Calculated properties

crystal & symmetry & theory & calculated bandgap energy [eV] & measured \\
\hline
barium thorium sulfide Ba$_{2}$ThS$_{6}$ & P4$_{2}$/nmc & DFT (PBE) & 1.27 & band gap = 2.46 eV (optical measurement) \\